Computed values

Within DD-r²SCANH, monoclinic Al₃B₂P₅O₂₀ in P2₁ is found to have a smallest vertical gap relative to the band gap Eg, both from DD-r2SCANH of 0.06 eV.
Within r²SCAN, EuCuBi in P63/mmc is found to have a shear modulus μ of 31.4 GPa and a Young's modulus (Y) of 77 GPa.
Within PBE, hexagonal W-Ni-Os compound W₂Ni₃Os₃ in P-6m2 is found to have a density of 17.08 g/cc, a decomposition energy ΔEd (compound minus competing phases) of 43 meV/atom, an atomization energy per atom of 7.08 eV atom⁻¹ and a D(EF) of 0.65 per eV per atom.
tetragonal Pb₂SnF₆ (lead tin fluoride) in P4/nmm was studied in HSE06, where its computed band gap equals 4.4 eV.
Within PBEsol, at 300 K with vibrations, MgZn3Te4 in P-4m2 is found to have a V(300 K) from PBEsol including phonons of 29.44 Å^3/atom.
Ge2Te3 in P1 was studied in r²SCAN+rVV10, where its computed band gap equals 1.3 eV.
rhombohedral Mn₂Fe₃VO₈ (manganese iron vanadium oxide) in R-3m was studied in r²SCAN+U, where its density equals 4.88 g/cc and its decomposition energy ΔEd (compound minus competing phases) equals 0 meV/atom.
hexagonal Ba₅Ta₄S₁₅ (barium tantalum sulfide) in P6₃/mmc was studied in HSEsol, where its heat of formation equals -1.7 eV atom⁻¹.
Within r²SCAN, orthorhombic La-Rh-Sn compound LaRhSn in Pnma is found to have a density of 8.58 g/cc, an atomization energy per atom of 5.14 eV atom⁻¹ and a D(EF) of 0.286 per eV per atom.
Within r²SCAN, orthorhombic vanadium ferrite (Fe₂VO₄) in Imma is found to have a net magnetic moment μ of 0.3 μB/atom. In the lab, Fe2VO4 (spinel, Fd-3m) shows a saturation moment per atom of 0.103 μB (4.2 K, at 11 kG, vibrating coil magnetometer).
Within r²SCAN+U, orthorhombic RbNiO₂ (rubidium nickel oxide) in Pna2₁ is found to have an average volume per atom of 16 Å^3/atom.
tetragonal CsSr₂Nb₃O₁₀ (cesium strontium niobium oxide) in P4/mmm was studied in r²SCAN, where its average volume per atom equals 15 Å^3/atom. In experiments on it, the volume is 14.71 Å³/atom (diffraction).